DFT results

Task: estimate the r2SCAN meta-GGA result for MoTa2Ti (Immm, no. 71).
Answer: density of states N(E) averaged over approximately EF ± 0.2 eV 1.054 states/eV per atom, mean carrier speed at the Fermi energy 4.016 10⁵ m/s, GH 72.81 GPa, aggregate Young's modulus Y (VRH) 193.3 GPa, VRH Poisson's ratio 0.328 and polycrystalline longitudinal sound velocity 4.818 km/s

Task: estimate the WC result for As2Bi6Ge3Sb (C2/m, no. 12) (remark: doubtful: it includes the strain energy of another functional's geometry).
Answer: ΔHf 0.11 eV/atom

Q: What does MACE-MPA-0 (machine-learned potential) give for C10H6N4O4 (Fmmm, no. 69) (remark: doubtful: it includes the strain energy of another functional's geometry)?
A: The ΔHf is -0.45 eV/atom.

Q: What does SevenNet-l3i5 (machine-learned potential) give for Mn4GaSi3 (R3) (remark: without LO-TO splitting)?
A: The highest Γ-point phonon frequency is 391 cm^-1.

Task: estimate the r2SCAN meta-GGA result for GeSi2TaW2 (Amm2, no. 38).
Answer: density of states N(E) averaged over approximately EF ± 0.2 eV 0.543 states/eV per atom

Task: estimate the GGA-PBEsol result for Cs2H4Mg (I4/mmm, no. 139).
Answer: incompressibility 17 GPa

Q: What does r2SCAN meta-GGA give for FeNi3Pt (Imm2, no. 44) (on the lattice of FeCoNi3)?
A: The density of states N(E) averaged over approximately EF ± 0.2 eV is 0.761 states/eV per atom, the spin polarization near EF is -61.70 % and the largest on-site spin moment is 3.006 Bohr magnetons.

When LiNbO3 (R-3c) is measured, the volume is 10.29 Å³/atom (diffraction).
Q: What does PET-OMat-S (machine-learned potential) give for paraelectric LN?
A: The V/N is 11.1 Å3/atom.

Q: What does HSE06 hybrid DFT give for GeInP (P3m1, no. 156)?
A: The energy at which optical absorption first reaches 10 per micrometre is 2.263 eV, the reflectivity R(λ = 589 nm) is 35.24 %, the index of refraction n for 589 nm light is 3.892, the k at 589 nm is 0.328, the index of refraction n for 193 nm light is 1.506 and the k at 193 nm is 2.795.

Q: What does r2SCAN meta-GGA give for Al9Nb4NiRu2 (P4mm, no. 99)?
A: The incompressibility is 157 GPa.

Task: estimate the PET-OMat-S (machine-learned potential) result for CoFe12Pt3 (P4/mmm, no. 123).
Answer: GH 55.99 GPa, aggregate Young's modulus Y (VRH) 151.0 GPa, elastic constant C11 265.0 GPa, elastic constant C12 71.55 GPa, elastic constant C13 158.6 GPa and elastic constant C33 187.2 GPa

Task: estimate the MACE-MPA-0 (machine-learned potential) result for Sb4Te3 (R-3m, no. 166) (-4.5% uniaxial strain along [11-20]).
Answer: V/N 32.8 Å3/atom